{"formula": "CuInSe2", "sg": "No. 166", "xc": "PET-MAD-S 1.6 (machine-learned potential)", "K_0 [GPa]": 52, "experimental value": "CuInSe2 (I-42d): bulk modulus = 72 GPa (X-ray diffraction in a diamond anvil cell)"}